First-principles data

* AgCu6O8 [Pmn2_1, #31]: r²SCAN modulus of rigidity 15 GPa, modulus of elasticity in tension 42 GPa
* BaSrCuAlO3Te [P4/nmm]: HSE06+D3 calculated electronic band gap 1.99 eV
* InAlP2 [Pmn2_1, #31]: HSE06 with spin-orbit coupling where it matters, at 300 K valence-band DOS effective mass m_d* from HSE06 0.67 m₀
* Ag2CdGeS4 [Pmn2_1, #31]: HSE06 calculated electronic band gap 1.79 eV [experiment: Ag2CdGeS4 (Pna21): band gap = 2.32 eV (UV/vis/NIR diffuse reflectance)]
* Ca3MgTi2O8 [P21/c]: r²SCAN average volume per atom 13.9 Å³ per atom
* CuSbS [Pnma, #62]: HSE06 calculated smallest direct band-gap energy E_g,dir 0.65 eV, calculated SOC-corrected band gap 0.58 eV
* Ni2TiSi2O8 [P2_1/c, #14], element: Li: r2SCAN+U average binding energy E_b of Li inserted into the lattice voids 2.84 eV, average Li intercalation voltage 2.84 V, relative volume change on filling with lithium 1.0 %, energy above competing phases after full Li insertion 94 meV/atom
* Al2BiAs [I-42d, #122]: r2SCAN+rVV10 mass density 5.23 g/cm^3, energy of cohesion 3.53 eV atom⁻¹